Q: What does PBEsol give for GaAlO3 in Cm (ε_[001] = +1%, uniaxial)?
A: The calculated lowest direct band-gap energy E_dir is 3.259 eV.
As measured, GaAlO3 (alloy, R-3c) has a band gap of 6.45 eV (film, XPS energy-loss onset).

Q: What does HSE06 give for NaBaCeAsO6 in F-43m (-3% isotropic strain within the (001) plane)?
A: The calculated lowest direct band-gap energy E_dir is 3.981 eV.

Task: estimate the HSE06 result for SiC3 in P-4m2.
Answer: calculated lowest direct band-gap energy E_dir 2.813 eV

Task: estimate the PBEsol result for LiNbS3 in R-3 (-0.75% uniaxial strain along [1-100]).
Answer: calculated lowest direct band-gap energy E_dir 1.068 eV

Task: estimate the HSE06@PBE result for GeSi5N8 in I-4 (+2% isotropic strain within the (001) plane).
Answer: calculated lowest direct band-gap energy E_dir 5.203 eV

Q: What does SCAN give for wurtzite gallium mononitride (+3% biaxial strain parallel to (11-20), zero out-of-plane strain)?
A: The calculated lowest direct band-gap energy E_dir is 1.669 eV.
Experiment gives unstrained GaN (wurtzite, P63mc) a band gap of 3.5 eV.

Task: estimate the GW (G0W0@PBE) result for Ga2AlPAs2 in P3m1 (+1.5% isotropic strain within the (11-20) plane).
Answer: calculated lowest direct band-gap energy E_dir 1.293 eV

Task: estimate the r2SCAN+D3(BJ) result for Bi5SbSe2Te7 in P3m1 (+1% biaxial strain parallel to (0001), zero out-of-plane strain).
Answer: calculated lowest direct band-gap energy E_dir 0.214 eV